formula	symmetry	case	functional	remark	result	experiment
U2TlSe6	Immm	(100) surface, 3.9 Å film	PBEsol+SOC	-	density of states within about 0.2 eV of the Fermi level 1.184 states/eV per atom; largest spin moment on one atom 1.695 μB; largest orbital moment on one atom, in size 1.544 μB	-
GaPtCa	P-6m2	(11-20) slab, 4.3-Å-thick slab	r²SCAN+SOC	doubtful	density of states within about 0.2 eV of the Fermi level 0.532 states/eV per atom	-
TiHoGe	P4/nmm	-	PBEsol	-	density of states within about 0.2 eV of the Fermi level 2.125 states/eV per atom; spin polarisation near the Fermi level -49.87 %; largest spin moment on one atom 3.684 μB	ordered moment = 10 μB (for Ho, 2 K, neutron powder diffraction)
SrAg3Ga	I4mm	(100) surface, 7.0 Å film	r²SCAN+SOC	-	density of states within about 0.2 eV of the Fermi level 0.513 states/eV per atom	-
HoNiGe2	Cmcm	(001) surface, 4.1 Å film	PBEsol	-	density of states within about 0.2 eV of the Fermi level 1.652 states/eV per atom; spin polarisation near the Fermi level -43.93 %; largest spin moment on one atom 3.575 μB	-
RuTi2	Cmcm	(001) slab, 11.0-Å-thick slab	PBEsol	-	density of states within about 0.2 eV of the Fermi level 1.073 states/eV per atom	-
Au3Ba2	R-3m	-	PBEsol	-	density of states within about 0.2 eV of the Fermi level 0.490 states/eV per atom; shear modulus (Hill average) 14.72 GPa; Young's modulus (Hill average) 39.38 GPa; elastic constant C11 73.22 GPa; elastic constant C12 47.30 GPa; elastic constant C13 30.47 GPa	-
CoMn3	I4/mmm	-	PBEsol	doubtful	density of states within about 0.2 eV of the Fermi level 0.990 states/eV per atom; spin polarisation near the Fermi level 17.24 %; shear modulus (Hill average) 152.8 GPa; Young's modulus (Hill average) 374.5 GPa; elastic constant C11 343.6 GPa; elastic constant C12 176.7 GPa	-